First-principles data

PBEsol gives GaBiAsSb [R3m] a density of 8.010 g/cm3, an average nearest-neighbor distance ⟨d$_{NN}$⟩ of 2.870 angstrom, a cell parameter a of 4.067 angstrom, a cell length c of 20.64 angstrom and an average distance from the Ga site to its 6 nearest neighbors of 2.896 angstrom.
PET-MAD-S 1.6 (machine-learned potential) predicts that CsCl-type AgLa [Pm-3m] (remark: without LO-TO splitting) has a maximum zone-center phonon frequency (no LO-TO splitting) of 91 cm^-1.
PBEsol gives γ-TaNO (ε$_{biax}$ = +1.6% in the (001) plane, all other strains zero) (remark: doubtful) a direction-averaged hole mass m$_h$ (harmonic mean) of 1.198 m0.
PET-OMat-S (machine-learned potential) predicts that Zn2TeS [P-4m2] has a volume per atom of 25 Å³/atom.
LDA predicts that NbW3S8 [P-6m2] (remark: doubtful: the average over energy may be far from the value at the Fermi level itself, and can even change the other way) has a mean density of states in a window of roughly ±0.4 eV centred on E$_F$ of 0.189 states/eV per atom.
HSE06@PBE gives zincblende InP (ε$_{biax}$ = +2% in the (001) plane, all other strains zero) a calculated band-gap energy of 0.8 eV. When unstrained InP (cubic (-43m), F-43m) is measured, the band gap is 1.35 eV.
PBEsol predicts that wurtzite CdTe [P6$_3$mc] (uniaxial ε_[1$\bar{1}$00] = +1.5%, ε$_⊥$ = 0) has a strain energy of 1.265 meV atom⁻¹ and a longitudinal stress in uniaxial tension (+) or compression (−) of 0.914 GPa.
PBEsol gives TaCo$_3$Li$_2$O$_8$ [R$\bar{3}$m] a compression modulus of 149 GPa.
r2SCAN gives Zn$_2$La [Imma] ((001)-plane biaxial strain: -0.8%) a volume per atom of 22 Å³/atom. When unstrained Zn2La (Imma) is measured, the volume is 23.00 Å³/atom (diffraction).
PET-OMat-S (machine-learned potential) predicts that chalcopyrite GaLiTe$_2$ has a volume per atom of 31 Å³/atom.
GFN1-xTB (tight binding) predicts that ordered Ge$_{0.75}$Si$_{1.25}$C [P3m1] (pressurized to 4.5 GPa) has a volume per atom of 15 Å³/atom.
SevenNet-l3i5 (machine-learned potential) predicts that V$_3$Ti$_3$C$_4$Si$_2$ [P3m1] has a G$_{Hill}$ of 91.77 GPa, a VRH-averaged elastic modulus E of 238.8 GPa, an elastic stiffness constant C$_{11}$ of 311.7 GPa, an elastic stiffness constant C$_{12}$ of 137.6 GPa, an elastic stiffness constant C$_{13}$ of 144.7 GPa and an elastic stiffness constant C$_{33}$ of 325.4 GPa.
r2SCAN+rVV10 predicts that HfSSe [P$\bar{3}$m1] (remark: without LO-TO splitting) has a maximum zone-center phonon frequency (no LO-TO splitting) of 322 cm^-1.
PBE predicts that a sheet of ReSSe (on the lattice of WSSe) has a work function of 4.6 eV.
r2SCAN+D3(BJ)-ATM predicts that Au$_2$BrF [I4$_1$md] has a compression modulus of 25 GPa.
PBEsol predicts that InGa3Al2N6 [Cm] has a heat of formation of -0.8 eV per atom.
HSE06@PBE predicts that SnZrGe$_4$Si$_2$O$_{16}$ [Cm] (under uniaxial strain of -2.4% in the [001] direction) has a calculated band-gap energy of 4.1 eV.
PET-OMAD-S (machine-learned potential) gives B4PAs2Sb [Pmm2] a heat of formation of 0.0 eV per atom.
SCAN predicts that SnCu$_2$Ag [Pm] (under uniaxial strain of +3.6% in the [001] direction) has a mean density of states in a window of roughly ±0.2 eV centred on E$_F$ of 0.224 states/eV per atom.
PBE gives PtRhCo$_2$ [P3m1] (at the lattice parameters of Ru$_2$RhPt) a mean density of states in a window of roughly ±0.2 eV centred on E$_F$ of 1.191 states/eV per atom, a spin polarization near E$_F$ of -37.45 % and a largest single-site spin moment (m$_{max}$) of 2.049 Bohr magnetons.
PBE+D3(BJ) gives In$_5$GaPBi$_5$ [Pmm2] a volume per atom of 28 Å³/atom.
PBE gives ScAgKCsCl$_6$ [F$\bar{4}$3m] a direction-averaged hole mass m$_h$ (harmonic mean) of 0.926 m0.
PET-OMAD-S (machine-learned potential) gives GeSnSbCl [Amm2] a heat of formation of -0.2 eV per atom.
GFN1-xTB (tight binding) predicts that GeSi$_5$ [P3m1] (remark: without LO-TO splitting) has a maximum zone-center phonon frequency (no LO-TO splitting) of 442 cm^-1.
PET-OMat-S (machine-learned potential) predicts that InB$_3$P$_4$ [R3m] (pressurized to 3 GPa) has a volume per atom of 14 Å³/atom.
rigid-ion Morse (force field) gives Li$_8$SiO$_6$ [P6$_3$cm] a volume per atom of 9 Å³/atom. Measurements on Li8SiO6 (P63cm) find a volume of 9.03 Å³/atom (diffraction).
LDA predicts that Si5Ge3Sn2 [R3m] (at 0.5 GPa) has a mean density of states in a window of roughly ±0.2 eV centred on E$_F$ of 0.145 states/eV per atom.
HSEsol gives Sc2GeSiO7 [Cm] (on the lattice of Y2GeSiO7) a calculated lowest direct band-gap energy E$_{dir}$ of 5.935 eV.
PBEsol gives ordered OsGe$_{0.25}$Si$_{0.75}$ [R3] ((11$\bar{2}$0)-plane biaxial strain: -1.5%) (remark: doubtful: the k-points may have missed a band edge, or a crossing of bands) an electron effective mass m* of 2.43 m0.
PBEsol predicts that NiPtCo$_2$Fe$_2$ [Amm2] ((010)-plane biaxial strain: +1.2%) has a mean density of states in a window of roughly ±0.2 eV centred on E$_F$ of 0.908 states/eV per atom, a spin polarization near E$_F$ of -54.35 %, a largest single-site spin moment (m$_{max}$) of 2.738 Bohr magnetons, a strain energy of 2.716 meV atom⁻¹ and an average in-plane stress (tensile positive) of 3.079 GPa.
LDA gives GaSc$_2$YN$_4$ [P4/mmm] (at the lattice parameters of YSc$_2$InN$_4$) a G$_{Hill}$ of 115.6 GPa, a VRH-averaged elastic modulus E of 277.1 GPa, an elastic stiffness constant C$_{11}$ of 337.1 GPa, an elastic stiffness constant C$_{12}$ of 41.52 GPa and an elastic stiffness constant C$_{13}$ of 96.93 GPa.
HSE06@PBE predicts that Al$_2$GaP$_2$Sb [Imm2] has a calculated band-gap energy of 1.5 eV.